Calculated properties

Ga<sub>2</sub>In<sub>3</sub>Al<sub>3</sub>P<sub>6</sub>As<sub>2</sub> in P1 by r2SCAN => density 4.080 g/cm³, mean distance to the nearest neighbour 2.412 Å, lattice constant a 7.708 Å, lattice constant b 7.716 Å, lattice constant c 8.014 Å, mean distance from In to its 4 nearest neighbours 2.552 Å
LuSi2TaO8 in I-4, neutral Si vacancy (site 1 of 2), 24-atom cell, from the pure elements by WC (remark: doubtful: it includes the strain energy of another functional's geometry) => formation energy 12.96 eV
Sr<sub>2</sub>N(11-20) surface in R-3m, 7.6 Å thick layer by LDA (remark: doubtful: it includes the strain energy of another functional's geometry) => surface energy 0.63 J/m²
W<sub>2</sub>Al(0 0 1) surface in Fmmm, 13.1 Å thick layer by PBEsol => surface energy 3.91 J/m²
fergusonite NbLaO<sub>4</sub> in C2/c, V<sub>O</sub><sup>0</sup> center (4-fold site), 24-atom simulation cell by HSE06@PBE => calculated widest gap near the Fermi level 3.554 eV, calculated gap between filled and empty levels 1.810 eV; vs experiment: undoped NbLaO4 (monoclinic fergusonite, C2/c): band gap 4.35 eV (powder, UV-vis diffuse reflectance)
AlGa<sub>3</sub>N<sub>2</sub>P<sub>2</sub> in Cm by r2SCAN => volume 15.3 Å³ per atom
FeAg3 in Pm-3m by PBEsol (remark: not the ground state; doubtful) => energy of mixing from Ag and Fe in the Fm-3m structure 376.6 meV/atom
Ru2CuAl6 in C2/m, (100) surface, 4.2 Å film by r2SCAN => density of states within about 0.2 eV of the Fermi level 0.440 states/eV per atom
PtRh in R-3m, Ni<sub>Pt</sub> center, x_Ni = 6.25% by PBEsol => lattice constant a 2.717 Å, lattice constant c 13.27 Å, mean distance from the doped site to its 12 nearest neighbours 2.682 Å, change in volume per atom -0.921 %
VB<sub>2</sub>, (11-20)-oriented film, approx. thickness 8 Å, Ta instead of the outermost V by PBE => work function 4.56 eV
InAlSb2 in P3m1, (11-20) surface, 6.7 Å film by rSCAN => electron affinity 4.50 eV
CdPbSeTe(11-20) surface in R3m, 4.4 Å thick layer by PBE => ionization energy 5.23 eV
Al<sub>2</sub>PAs in P3m1, V<sub>Al</sub><sup>0</sup> center (next to 3 As and 1 P), 36-atom supercell, referenced to the pure elements by SevenNet-l3i5 (machine-learned potential) => formation energy 2.91 eV
B2 KI(1 1 0) surface, 6.1 Å thick layer by PBEsol+D3 (remark: doubtful: it includes the strain energy of another functional's geometry) => surface energy 0.25 J/m²; vs experiment: KI (Fm-3m): surface energy 0.139 J/m² ((001) face, extrapolated to 0 K, cleavage or contact angle)
Nb<sub>2</sub>CP MAX phase, Sc<sub>Nb</sub> center, 1/16 substitution by r2SCAN => density of states within about 0.4 eV of the Fermi level 0.297 states/eV per atom
Re<sub>2</sub>Mo<sub>2</sub>SeS<sub>7</sub>, 2D sheet by PBE => density of states within about 0.4 eV of the Fermi level 0.346 states/eV per atom, energy of mixing from MoReS4 and MoReSe4 as such sheets -6.671 meV/atom
Ti<sub>2</sub>HfN<sub>3</sub>(1 1 0) surface in I4/mmm, 4.3 Å thick layer by PBEsol => work function 2.48 eV
ZrO<sub>2</sub>(1 0 1) surface in P4<sub>2</sub>/nmc, 14.7 Å thick layer by SevenNet-0+D3(BJ) (machine-learned potential) => surface energy 1.29 J/m²; vs experiment: ZrO2 (tetragonal, P42/nmc): mean surface energy 0.9 J/m² (powder, nanostructure, surface enthalpy, nanocrystalline, area from XRD crystallite size, oxide melt solution calorimetry)
Hg<sub>4</sub>Cd<sub>4</sub>TeS<sub>3</sub>Se<sub>4</sub> in R3m by Stillinger-Weber (force field) => elastic constant C44 23.35 GPa, highest zone-centre vibration of the computed cell 349.0 cm⁻¹, energy of mixing from CdHgSSe and CdHgTeSe in the R3m structure 7.818 meV/atom
In<sub>2</sub>Sc<sub>2</sub>YN<sub>5</sub>(0 1 0) surface in Immm, 9.3 Å thick layer by PBEsol => electron affinity 3.10 eV
K2TaNbO6 in P4/mmm by GW (G0W0 from PBE) => calculated band gap 2.85 eV; vs experiment: KTa0.5Nb0.5O3 (alloy): band gap 3.6 eV
HfTiTa2O8 in I4/mmm by MACE-MPA-0 (machine-learned potential) => shear modulus (Hill average) 74.00 GPa, Young's modulus (Hill average) 202.8 GPa, highest zone-centre vibration of the computed cell 664.7 cm⁻¹
Mo5B6 in Cmmm, V substituting for Mo (site 1 of 3), 10% V by WC => density of states within about 0.4 eV of the Fermi level 0.404 states/eV per atom
ZnCdSSe in Pmm2, Se<sub>S</sub><sup>0</sup> center, biaxially strained by +0.75% in the (100) plane (tetragonal {100}), cell of 32 atoms, relative to the elemental phases by PET-OMAD-S (machine-learned potential) => formation energy 0.19 eV
B2 MgAu(1 1 0) surface in Pm-3m, 9.2 Å thick layer by PBE+D3(BJ) => density of states within about 0.2 eV of the Fermi level 0.342 states/eV per atom
In<sub>2</sub>Ga<sub>3</sub>AsSb<sub>4</sub> in Cm by PBEsol => formation energy -0.12 eV per atom
TiHfO<sub>4</sub>(1 0 0) surface in C2/m, 12.1 Å thick layer by r2SCAN => electron affinity 4.31 eV
GeZrO<sub>4</sub>(0 1 0) surface in P2<sub>1</sub>/m, 7.4 Å thick layer by WC => calculated smallest direct gap 3.258 eV
cubic diamond (C), F<sub>i</sub><sup>0</sup> center, 54-atom simulation cell by PBEsol (remark: doubtful) => net spin moment of the cell 0.111 μB, largest spin moment on one atom 0.014 μB
CuBa<sub>2</sub>HgO<sub>4</sub> in P4/mmm by PBEsol => lattice constant a 3.871 Å, lattice constant c 9.625 Å, density 6.941 g/cm³, mean distance to the nearest neighbour 2.150 Å, mean distance from Cu to its 4 nearest neighbours 1.935 Å; vs experiment: a = 3.872, c = 9.486 Å (polycrystal, X-ray powder diffraction)
Ni<sub>5</sub>Gd in P6/mmm by PBEsol => lattice constant a 4.825 Å, lattice constant c 3.901 Å, density 9.517 g/cm³, mean distance to the nearest neighbour 2.461 Å, mean distance from Ni to its 6 nearest neighbours 2.400 Å; vs experiment: a = 4.906, c = 3.968 Å (CaCu5 type), density 9.07 g/cm³ (CaCu5 type, X-ray density from lattice constants)
AlGa<sub>6</sub>As<sub>6</sub>Sb in P1 by PBEsol => lattice constant a 4.071 Å, lattice constant b 7.041 Å, lattice constant c 12.20 Å